* cesium fluorosulfonate (CsSO$_3$F) (P2$_1$/c, #14): r2SCAN+rVV10 shear modulus μ 10 GPa, Young's modulus 26 GPa
* CHf$_8$N$_4$ (R$\bar{3}$m, #166): DFT (r2SCAN) shear modulus μ 104 GPa, Young's modulus 267 GPa
* HfN$_3$Ta (Pnma, #62): DFT (r2SCAN) shear modulus μ 129 GPa, Young's modulus 335 GPa
* Cd$_3$STe$_2$ (Cc, #9): DFT (r2SCAN) shear modulus μ 15 GPa, Young's modulus 41 GPa
* AlEr$_2$Si$_3$ (Pnma, #62): DFT (r2SCAN) shear modulus μ 48 GPa, Young's modulus 121 GPa
* Ge$_2$Ni$_2$Pr (I4/mmm, #139): DFT (r2SCAN) shear modulus μ 53 GPa, Young's modulus 139 GPa
* C11b tungsten silicide: DFT (r2SCAN) shear modulus μ 208 GPa, Young's modulus 482 GPa [observed: shear modulus 204 GPa, Young's modulus 467.9 GPa]
* AlAsSeZn (Pmn2$_1$, #31): DFT (r2SCAN) shear modulus μ 37 GPa, Young's modulus 94 GPa
* ordered Ta$_{0.5}$Nb$_{0.5}$Al$_3$ (P4/mmm, #123): DFT (r2SCAN) shear modulus μ 115 GPa, Young's modulus 271 GPa
* Sb10Se3 (R-3m): r2SCAN+rVV10 shear modulus μ 24 GPa, Young's modulus 60 GPa
* CaI$_2$·2H$_2$O (C2/m, #12): r2SCAN+rVV10 shear modulus μ 6 GPa, Young's modulus 15 GPa
* O$_6$Si$_2$Ti (C2/c, #15): DFT (r2SCAN) shear modulus μ 72 GPa, Young's modulus 178 GPa
* chalcopyrite As$_2$BeSi: r2SCAN+rVV10 shear modulus μ 64 GPa, Young's modulus 154 GPa
* Co$_3$Fe$_5$ (Im$\bar{3}$m, #229): DFT (r2SCAN) shear modulus μ 122 GPa, Young's modulus 306 GPa
* AlGeTe$_3$ (P$\bar{3}$1m, #162): DFT (r2SCAN) shear modulus μ 13 GPa, Young's modulus 31 GPa
* CN$_3$Sc$_8$ (R$\bar{3}$m, #166): DFT (r2SCAN) shear modulus μ 61 GPa, Young's modulus 152 GPa
* CaLa$_5$S$_8$ (I$\bar{4}$, #82): DFT (r2SCAN) shear modulus μ 34 GPa, Young's modulus 87 GPa
* GeN$_3$Ti$_4$ (P6$_3$/mmc, #194): DFT (r2SCAN) shear modulus μ 141 GPa, Young's modulus 350 GPa
* Ge$_5$La$_8$Pb (I$\bar{4}$, #82): DFT (r2SCAN) shear modulus μ 29 GPa, Young's modulus 73 GPa
* BaF$_4$Pb (P4/mmm, #123): DFT (r2SCAN) shear modulus μ 25 GPa, Young's modulus 66 GPa
* Cd$_8$LiNi$_4$ (I4/mmm, #139): DFT (r2SCAN) shear modulus μ 36 GPa, Young's modulus 94 GPa
* C$_3$CrSc$_2$ (Pbam, #55): DFT (r2SCAN) shear modulus μ 129 GPa, Young's modulus 311 GPa
* AlGaO$_4$Zn (Imma, #74): DFT (r2SCAN) shear modulus μ 98 GPa, Young's modulus 253 GPa
* rhodium monosilicide (RhSi) (P2$_1$/c, #14): DFT (r2SCAN) shear modulus μ 99 GPa, Young's modulus 254 GPa
* CsF$_7$Y$_2$ (Cmmm, #65): DFT (r2SCAN) shear modulus μ 30 GPa, Young's modulus 79 GPa
* Pt2Mo-type Ni$_2$V (Immm, #71): DFT (r2SCAN) shear modulus μ 95 GPa, Young's modulus 250 GPa
* AlB$_2$Ir$_5$Mg$_2$ (P4/mbm, #127): DFT (r2SCAN) shear modulus μ 124 GPa, Young's modulus 317 GPa
* AlZn$_2$Zr$_2$ (I4/mmm, #139): DFT (r2SCAN) shear modulus μ 54 GPa, Young's modulus 138 GPa
* L12 yttrium trialuminide (Pm$\bar{3}$m, #221): DFT (r2SCAN) shear modulus μ 71 GPa, Young's modulus 166 GPa
* Hf$_3$NiSi$_3$ (C2/m, #12): DFT (r2SCAN) shear modulus μ 100 GPa, Young's modulus 252 GPa
* zinc-blende indium(III) phosphide (F$\bar{4}$3m, #216): r2SCAN+rVV10 shear modulus μ 34 GPa, Young's modulus 88 GPa [observed: shear modulus 34.3 GPa (isotropic average of measured elastic constants), Young's modulus 89 GPa]
* cubic zinc(II) sulfide: DFT (r2SCAN) shear modulus μ 36 GPa, Young's modulus 93 GPa [observed: shear modulus 32.3 GPa (sphalerite, isotropic polycrystalline average), Young's modulus 75 GPa (zincblende)]